Calculated properties

| crystal | space group | system | theory | remark | calculated minimum direct band gap [eV] | lab value |
|---|---|---|---|---|---|---|
| rock-salt strontium selenide | - | ε_[001] = +1.5%, uniaxial | DFT (PBE) | - | 2.926 | unstrained SrSe (NaCl type, Fm-3m): smallest direct gap = 4.47 eV (single crystal, 2 K, direct gap at X point) |
| zinc-blende gallium arsenide | - | uniaxially strained by +3% along [001], zero transverse strain | DFT (PBEsol) | doubtful: the gap is so narrow that the bands may be crossed or inverted | 0.095 | unstrained GaAs (zincblende, F-43m): band gap = 1.43 eV |
| B2PSb | R3m, #160 | ε_biax = +3% in the (0001) plane | rev-vdW-DF2 | - | 0.937 | - |
| BN | F-43m | at 2 GPa | hybrid DFT (HSE06) | - | 10.56 | BN (hexagonal (layered), P63/mmc): smallest direct gap = 6.42 eV (film, 300 K, photocurrent excitation spectroscopy) |
| zinc-blende boron arsenide | - | under 8 GPa pressure | DFT (PBEsol) | - | 3.329 | BAs (zinc blende, F-43m) at ambient pressure: smallest direct gap = 4.12 eV (300 K, spectroscopic ellipsometry) |
| wurtzite boron phosphide | - | -3.6% biaxial strain in (11-20), no Poisson relaxation | DFT (PBE) | - | 2.325 | BP (F-43m): smallest direct gap = 4.25 eV (film, photo- and electroreflectance) |
| InBN2 | P-4m2, #115 | ε_biax = -1% in the (001) plane | DFT (PBE) | - | 0.643 | - |
| wurtzite beryllium oxide | - | - | HSE03 | - | 9.248 | band gap = 10.6 eV |
| cubic potassium tantalate | - | - | hybrid DFT (HSE06) | - | 4.150 | smallest direct gap = 4.35 eV (single crystal, spectroscopic ellipsometry) |
| ordered Mg0.5Cd0.5Se | P3m1, #156 | - | DFT (PBEsol) | - | 1.295 | - |
| Y2InN3 | P-3m1, #164 | - | r2SCAN0 | - | 4.093 | - |
| zinc-blende beryllium selenide | F-43m, #216 | - | AM05+U | - | 4.312 | smallest direct gap = 5.5 eV (zincblende, direct gap at zone centre) |
| zinc-blende aluminum antimonide | - | under 4 GPa pressure | PBE+D3(BJ) | - | 2.111 | AlSb (F-43m) at ambient pressure: smallest direct gap = 2.27 eV (300 K) |
| LaSF | P4/nmm | +3% biaxial strain in the (001) plane, other dimensions held | PBE0@PBE | - | 3.412 | unstrained LaSF (P4/nmm): band gap = 2.8 eV (optical absorption edge) |
| yttrium thiophosphate (YPS4) | I-4, #82 | - | HSE06@PBE | - | 3.217 | - |
| HfSiC2 | P3m1 | - | B3LYP | - | 2.564 | - |
| Sr2ZnN2 | I4/mmm, #139 | - | PBE0@PBE | - | 2.421 | - |
| ScInAlN3 | P3m1, #156 | uniaxially strained by +3% along [0001], zero transverse strain | DFT (PBEsol) | - | 1.978 | - |
| AlBNAs | R3m, #160 | ε_[0001] = -1%, uniaxial | DFT (PBEsol) | - | 0.693 | - |
| ordered In0.5Al0.5P | P3m1, #156 | ε_biax = +1.6% in the (0001) plane | GW (G₀W₀@PBE) | - | 2.176 | In0.5Al0.5P (zincblende random alloy, F-43m): smallest direct gap = 2.6 eV (film, low-temperature optical absorption) |
| orthorhombic iron diselenide | - | uniaxially strained by +2% along [001], zero transverse strain | GW (G₀W₀@PBE) | - | 0.811 | - |
| sodium indate (NaInO2) | R-3m, #166 | - | PBE0@PBE | - | 4.279 | band gap = 3.9 eV (rhombohedral delafossite, powder, diffuse reflectance spectroscopy) |
| CaC2-I | I4/mmm | - | DFT (PBEsol) | - | 2.144 | - |
| perovskite KMgF3 | Pm-3m | - | HSE06@PBE | - | 9.833 | - |
| cubic perovskite CsCaF3 | Pm-3m | at 6 GPa | hybrid DFT (HSE06) | - | 9.858 | - |
| Al3AsSb2 | P3m1 | +1.5% uniaxial strain along [0001] | HSE06@PBE | - | 1.024 | - |
| potassium hexafluoronickelate(IV) (K2NiF6) | Fm-3m, #225 | - | DFT (r2SCAN) | - | 2.383 | - |
| B3 beryllium telluride | - | - | HSE06@PBE | - | 4.438 | smallest direct gap = 4.1 eV (zinc blende, 300 K, optical reflection) |
| lithium iodide (LiI) | Fm-3m, #225 | +1.5% biaxial strain in (001), no Poisson relaxation | DFT (LDA) | - | 4.319 | unstrained LiI (rock salt, Fm-3m): band gap = 6.1 eV (mostly low-temperature values) |
| B3 aluminum phosphide | - | - | DFT (r2SCAN) | - | 3.940 | smallest direct gap = 3.6 eV (298 K) |
| rock-salt barium sulfide | - | - | hybrid DFT (HSE06) | - | 3.218 | smallest direct gap = 3.94 eV (NaCl type, single crystal, 2 K, direct gap at X point) |
| ordered Ge0.25Si0.75 | P3m1, #156 | ε_biax = -3% in the (0001) plane | HSE06@PBE | - | 1.735 | - |